Simulation summary

r2SCAN gives tetragonal AuSn (space group P4/mmm) a volume of 22 A^3/atom. When AuSn (P63/mmc) is measured, the volume is 22.35 Å³/atom (diffraction). HSE06 predicts that cubic Nb$_3$Ru (space group Pm-3n) has a calculated energy band gap of 0.0 eV. r2SCANh gives C5H13O3P (space group P21/c) a calculated minimum direct energy gap of 6.385 eV. HSE06 gives cubic SrB$_6$ (space group Pm-3m) (remark: doubtful) a calculated energy band gap of 0.5 eV. Experiment gives it a band gap of 1.0 eV (cubic hexaboride (CaB6 type), 20 K, ARPES). vdW-DF-cx predicts that monoclinic W$_3$Cu$_2$Al$_4$ (space group C2/m) (lattice fixed to that of Ti$_3$Cu$_2$Al$_4$) has a calculated energy band gap of 0.0 eV. PET-OMAD-S (machine-learned potential) predicts that orthorhombic BeCd$_2$SSe$_2$ (space group Imm2) has a compression modulus of 62 GPa. HSE06+D3(BJ) predicts that triclinic C$_{16}$H$_4$Cl$_4$N$_4$ (space group P-1) (biaxially strained by +1% in the (001) plane) has a CBM effective mass of 3.58 m_e. PET-OMat-S (machine-learned potential) predicts that cubic ZrIr$_7$ (space group Fm-3m) has a compression modulus of 291 GPa.